Benchmark for C6H8N2S4 (P21/c)

### Volume
| source | value | notes |
|---|---|---|
| r²SCAN+rVV10 | 11.45 Å³/atom | calculated |
| expt. | 12.12 Å³/atom | 293 K, diffraction |